Calculated properties

When a thin (10-10)-oriented layer of TiTl$_2$LiCl$_6$ (around 12 Å in thickness, indices relative to the ordered structure's axes, outermost Cl exchanged for Br) is calculated with r2SCAN meta-GGA, the magnetic moment is 0.10 μB per atom.
We ran rev-vdW-DF2 on WS2 (R-3m) and found that its DOS near E$_F$ (about ±0.4 eV) is 0.401 states/eV per atom.
When ordered Mg$_{0.25}$Zn$_{0.75}$Te (P3m1) is calculated with sX-LDA, the calculated direct band gap is 1.965 eV. Experimentally, Mg0.25Zn0.75Te (alloy, F-43m) has a band gap of 2.4 eV (UV-vis-NIR transmittance).
We ran optB88-vdW on Nb substituting for Ni in Ni (Fm-3m) (1 in 27) and found that its DOS near E$_F$ (about ±0.4 eV) is 1.484 states/eV per atom, its spin polarisation in the vicinity of the Fermi level is -48.58 % and its largest on-site spin moment is 0.573 Bohr magnetons.
When ordered Ge$_{0.75}$Si$_{0.25}$ (Pmc2$_1$) is calculated with HSE06 hybrid DFT, the calculated max. energy gap near E$_F$ is 0.741 eV and the calculated ε(lowest unoccupied) − ε(highest occupied) is 0.741 eV.
When a (001) slab of Ba$_5$Sb$_4$ (Cmce) (9.0 Å thick layer) is calculated with HSE06 hybrid DFT, the calculated bandgap energy is 1.52 eV.
When Zr substituting for Zn (Zr$_\text{Zn}$) in 2H-zinc sulfide (sublattice concentration 1/18) is calculated with revM11, the net spin magnetisation per cell is 2 Bohr magnetons and the largest on-site spin moment is 1.234 Bohr magnetons.
When a (010) slab of Al$_2$CoSi$_2$ (C2/m) (5.5 Å thick layer) is calculated with DFT-LDA (remark: doubtful: it includes the strain energy of another functional's geometry), the surface energy σ is 1.61 J/m2.
We ran r2SCAN meta-GGA on In$_7$HfPt$_{12}$ (P3m1) (dopant pair: middle) and found that its DOS near E$_F$ (about ±0.4 eV) is 0.231 states/eV per atom.
We ran GGA-PBEsol on CuGa2Te4 (P-42m) and found that its DOS near E$_F$ (about ±0.4 eV) is 0.456 states/eV per atom.
When Al$_5$Cu$_2$CoRh$_2$ (Amm2) is calculated with HSE06 hybrid DFT, the magnetic moment is 0.12 μB per atom.
When neutral Al on the S site (Al$_\text{S}$) (site 2 of 3) in AlLi$_5$S$_4$ (P2$_1$/m) (40-atom supercell, referenced to the pure elements) is calculated with HSE06 hybrid DFT (remark: doubtful: it includes the strain energy of another functional's geometry), the E$_{form}$ is 6.13 eV.
When CdBr$_2$ (cadmium bromide) (C2/m) is calculated with PBEsol+D3(BJ), the calculated bandgap energy is 2.83 eV. In the lab, CdBr2 (R-3m) shows a band gap of 4.5 eV.
When a nanosheet of CoCl$_3$ (cobalt(III) chloride) (P-31m) (3 ML) is calculated with HSE06 hybrid DFT, the calculated bandgap energy is 3.42 eV.
We ran PET-OMAD-S (machine-learned potential) on Al$_6$CuPt$_3$ (P3m1) and found that its lowest zone-center optical phonon frequency (negative if imaginary) is 64.27 cm^-1.
When S substituting for As (S$_\text{As}$) in ordered In$_{0.6}$Al$_{0.4}$As$_{0.2}$Sb$_{0.8}$ (I-4m2) (sublattice concentration 1/5) is calculated with r2SCAN meta-GGA, the calculated max. energy gap near E$_F$ is 0.317 eV and the calculated ε(lowest unoccupied) − ε(highest occupied) is 0.000 eV.